crystal, symmetry, case, functional, remark, result, experiment
cubic manganese sulfide (MnS), Fm-3m, -, LDA, not the ground state, volume 14.7 Å3/atom, volume 17.82 Å³/atom (diffraction)
trigonal NbWMo2S8, P3m1, -, GFN1-xTB (tight binding), -, volume 17.2 Å3/atom, -
alpha-molybdenum diboride, -, -, BLYP, -, volume 9.1 Å3/atom, volume 8.27 Å³/atom (diffraction)
EuFe3Al9, C2/m, -, PBE+U, -, ΔHf -0.31 eV/atom, -
monoclinic HfTaSe4, C2/m, -1% (001) biaxial strain, PBE+D3(BJ), -, D(E) averaged from about 0.2 eV below to about 0.2 eV above EF 0.346 states/eV per atom; strain energy per atom 1.345 meV/atom; mean in-plane normal stress in the tension-positive convention -0.970 GPa, -
orthorhombic SnSi5, Imm2, -, GFN1-xTB (tight binding), -, volume 23.3 Å3/atom, -
cubic Na2Mg3Te4, P-43m, -, PBE0, -, theoretical energy gap 3.79 eV, -
HfTeSe, -, free-standing 2D crystal, RPBE, -, E_vac − E_VBM 4.74 eV, -